| formula | space group | case | theory | remark | result | experimental value |
|---|---|---|---|---|---|---|
| O6 Pb3 Sn1 | R-3 | - | LDA | doubtful: it includes the strain energy of another functional's geometry | E_form -1.5 eV per atom | - |
| VPt | P4/mmm | +4.5% biaxial strain in the (100) plane, other dimensions held | r²SCAN | - | average distance from each atom to its closest neighbor 2.684 Å; shortest center-to-vertex distance in the Pt coordination polyhedron 2.684 Å; longest Pt–X distance (X = first-shell neighbor) 2.809 Å | - |
| CaAl2Te4 | P4/nbm | +1% biaxial strain in the (001) plane | WC | - | mean atomic volume 31 Å^3/atom | - |
| F4 Mg1 Rb1 Tl1 | I4mm | - | r²SCAN+D3(BJ) | - | calculated Eg (direct) 4.622 eV | - |
| C1 N1 Ru1 Ti1 | I-4m2 | - | WC | - | DOS within ~0.2 eV of EF 0.704 states/eV per atom | - |
| Au2 Co1 Sc3 | P4/mmm | fixed Sc3CoPd2 cell | r²SCAN | - | DOS within ~0.2 eV of EF 0.676 states/eV per atom | - |
| Fe2 Mo1 N1 Sc1 | P4/mmm | - | r²SCAN+SOC | not the ground state | DOS within ~0.2 eV of EF 0.522 states/eV per atom; largest single-site spin moment (m_max) 2.398 Bohr magnetons; maximum absolute local orbital moment 0.065 Bohr magnetons | - |
| Al1 Ba1 Nb1 O6 Sr1 | F-43m | - | HSE06+BSE | - | binding energy of the lowest zero-momentum exciton 0.771 eV; refractive index n at 589 nm with electron-hole interaction 2.232 | - |
| Cs1 Ge1 Se3 | P-1 | - | PET-MAD-S 1.6+D3(BJ) (machine-learned potential) | - | G_Hill 6.74 GPa; isotropic Young's modulus in the Voigt–Reuss–Hill (VRH) scheme 17.72 GPa; VRH Poisson's ratio 0.315; polycrystalline longitudinal sound velocity 2.355 km s⁻¹; vt (polycrystal) 1.223 km s⁻¹; elastic Debye temperature θD 127.5 K | - |
| Mn1 O3 Pb1 | R-3 | - | HSE06 | doubtful: it relaxed to a cell whose proportions differ from the given one's by over 8% | calculated Eg (direct) 3.619 eV; largest single-site spin moment (m_max) 2.714 Bohr magnetons | - |
| Cs1 K1 Li2 O2 | Cm | fixed CsKIn2O2 cell | r²SCAN | without LO-TO splitting | highest Γ-point phonon frequency 567 cm⁻¹ | - |
| Fe3 Ru1 Sc4 | Im-3m | - | PBEsol | - | E_form -0.1 eV per atom | - |
| Ca1 Ir2 Zr1 | P4/mmm | -4.5% (001) biaxial strain, out-of-plane dimension fixed | r²SCAN | - | DOS within ~0.2 eV of EF 0.303 states/eV per atom; energy difference ΔE with respect to the unstrained lattice 83.55 meV/atom; average in-plane stress (tensile positive) -17.28 GPa | - |
| Al2 Ga1 N2 Sb1 | Cm | - | PBEsol | - | mean atomic volume 15 Å^3/atom | - |
| Cd6 S1 Se5 | P3m1 | - | PBEsol | without LO-TO splitting | highest Γ-point phonon frequency 275 cm⁻¹ | - |
| Co1 Ge1 Li1 Ni1 | F-43m | - | PET-OMat-S (machine-learned potential) | - | ω_max(Γ) of the simulation cell 472.1 cm⁻¹; energy relative to the composition-weighted average of LiCo2Ge and LiNi2Ge in their Fm-3m forms -5.068 meV/atom | - |
| C5 Mo1 Nb1 W3 | P3m1 | - | HSE06 | - | DOS within ~0.2 eV of EF 0.207 states/eV per atom | - |
| Na2 Sc2 Se1 Te3 | C2 | fixed Na2Ga2SeTe3 cell | optPBE-vdW | - | calculated energy gap 2.0 eV | - |
| Au2 Co1 Cu1 Sn2 | Immm | - | r²SCAN | not the ground state | calculated energy gap 0.0 eV | - |
| Zr3IrGa5 | P-62m | - | PET-OMat-S (machine-learned potential) | - | G_Hill 62.94 GPa; isotropic Young's modulus in the Voigt–Reuss–Hill (VRH) scheme 160.4 GPa; C11 180.2 GPa; C12 82.75 GPa; C13 85.91 GPa; C33 196.6 GPa | - |
| Al5 Ga1 Sb6 | P-4m2 | - | HSE06 | - | calculated Eg (direct) 1.610 eV | - |
| ZnGa2SnN4 | I-4 | - | r²SCAN | - | unit-cell edge length a 4.638 Å; unit-cell parameter c 9.197 Å; ρ 6.373 g/cm³; average distance from each atom to its closest neighbor 1.976 Å | - |
| Al3 As2 B2 P3 | R3m | - | PBEsol | - | calculated energy gap 0.3 eV | - |
| Ca2SnGeSe4 | P2/m | - | TPSS | doubtful: it includes the strain energy of another functional's geometry | E_form -1.2 eV per atom | - |
| chalcopyrite cadmium germanium arsenide | - | sheared by +3.6% between the [001] and [110] axes | r²SCAN | without LO-TO splitting | highest Γ-point phonon frequency 267 cm⁻¹ | unstrained CdGeAs2 (I-42d): highest zone-centre phonon 273.7 cm⁻¹ (room-temperature micro-Raman) |
| Bi4TeSO12 | C222 | - | r²SCAN+D3(BJ)-ATM | - | one-third of the trace of the high-frequency dielectric tensor 5.140; n_avg (long-wavelength limit, mean over directions) 2.267 | - |
| Ba1 Li2 O4 Sn1 | I-42m | - | HSE06+BSE | - | refractive index n at 589 nm with electron-hole interaction 2.012 | - |
| PbSnS2 | R-3m | +1.5% biaxial strain in the (0001) plane | r²SCAN0 | doubtful | calculated energy gap 0.7 eV | unstrained PbSnS2 (Pnma): optical gap 1.05 eV |
| Al1 La3 O1 | P4/mmm | - | HSE06 | without LO-TO splitting | highest Γ-point phonon frequency 321 cm⁻¹ | - |
| As1 B3 In1 Sb3 | P3m1 | - | r²SCAN | - | DOS within ~0.2 eV of EF 0.250 states/eV per atom | - |
| Pb3 Se1 Te2 | P-3m1 | - | PBEsol | - | lowest optical phonon frequency at Γ (imaginary shown as negative) 44.55 cm⁻¹ | - |
| In1 K1 Se4 Zn2 | I222 | - | evGW0@r²SCAN | - | calculated Eg (direct) 3.006 eV | - |